Ag₂C₆Se₅Sr₄ (R32, rhombohedral)
functional: r2SCAN+rVV10
heat of formation: -1.09 eV/atom

LiO₄SiY (I4̄, tetragonal)
functional: DFT (r2SCAN)
magnetic moment: 0.00 μ_B/atom

Be₃FeW₂ (P6₃/mmc, hexagonal)
functional: DFT-PBE
largest site-resolved magnetic moment: 1.23 μ_B
J_s: 0.00 T
magnitude of the spin polarization at the Fermi level: 0.0 %
FM stabilisation energy against the most favourable competing order: -34.7 meV per magnetic atom

BaLi₂P₂ (I4/mmm, tetragonal)
functional: DFT (r2SCAN)
magnetic moment: 0.00 μ_B/atom

Mo₆PbS₈ (R3̄, rhombohedral)
functional: DFT (r2SCAN)
V/N: 19.2 Å³ per atom
experiment: volume 18.63 Å³/atom (diffraction)

Ag₂AsRbS₄ (I4̄2m, tetragonal)
functional: DFT (r2SCAN)
magnetic moment: 0.00 μ_B/atom

Ba₂BiLaO₆ (P2₁/c, monoclinic)
functional: hybrid DFT (HSE06)
calculated bandgap: 3.54 eV
experiment: Ba2BiLaO6 (C2/m): band gap 1.6 eV (optical absorption)

Mn₃Os (I4/mmm, tetragonal)
functional: DFT-PBE
calculated bandgap: 0.00 eV

Al₂CN₂Si (P3m1, trigonal)
functional: DFT (r2SCAN)
magnetic moment: 0.00 μ_B/atom

NaAgF4 (I4/mcm)
functional: DFT (r2SCAN)
decomposition energy per F₂ released: 2.78 eV per molecule
mass of F₂ liberated in step 1 per unit mass of starting material: 9.2 %

K3LiCu2As2 (C2/m)
functional: hybrid DFT (HSE06)
calculated bandgap: 1.83 eV

F₁₅Fe₄Pd (C2, monoclinic)
functional: a study of an altermagnet's splitting in HSE06 (with r2SCAN+U's k-mesh correction)
remark: from a coarse k-mesh
mean AM spin splitting at the HSE06 level: 0.102 eV